Within r²SCAN+rVV10, K2DyCl5 [Pnma] is found to have a theoretical density of 3.36 g cm⁻³ and an energy relative to competing phases of -31 meV/atom.

Within r2SCAN, tetragonal PdRh3 [P4/mmm] is found to have a magnetization M of 0.00 μ_B/atom.

Within HSE06, as a correction to r²SCAN+rVV10, the (0001) face of rhombohedral BiAsTeSe2 [R3m] (remark: from the mean of two unlike faces) is found to have an E_vac − E_VBM (HSE06) of 4.90 eV and a HSE06 electron affinity of the most stable surface of 4.51 eV.

monoclinic HfYF7 [P21] was studied in r2SCAN, where its heat of formation equals -4.25 eV per atom.

monoclinic Ni4Mn3Zr2 [C2/m] was studied in r2SCAN, where its heat of formation equals -0.27 eV per atom.

triclinic TaHf15O32 [P1] was studied in r2SCAN (remark: the magnetic order is undecided), where its highest magnetic moment on any atom equals 0.34 μ_B, its volume magnetization μ_0M equals 0.02 T and its energy gain of the FM state over the most stable alternative spin configuration equals -1 meV per magnetic atom.

Within r2SCAN, orthorhombic Al2SeO6 [Pnnm] is found to have an atomic volume of 9.4 Å³/atom.

orthorhombic InS (indium monosulfide) [Pnnm] was studied in HSE06, where its atomic volume equals 25.5 Å³/atom. In the lab, InS (Pnnm) shows a volume of 23.29 Å³/atom (diffraction).

Within r²SCAN+rVV10, orthorhombic GdSb2 [Cmce] is found to have a highest magnetic moment on any atom of 7.10 μ_B, a volume magnetization μ_0M of 0.00 T, an absolute spin polarisation at the Fermi level of 0.00 % and an energy gain of the FM state over the most stable alternative spin configuration of -14 meV per magnetic atom.

Within rev-vdW-DF2, 1T-HfTe2 [P-3m1] is found to have a theoretical density of 8.03 g cm⁻³, an energy relative to competing phases of -92 meV/atom and a total density of states (TDOS) at E_F of 0.29 per eV per atom.

Within r2SCAN, hexagonal Nb2GeN [P63/mmc] is found to have an atomic volume of 14.1 Å³/atom.

tetragonal Al4Ag8Na [I4/mmm] was studied in r2SCAN, where its atomic volume equals 17.6 Å³/atom.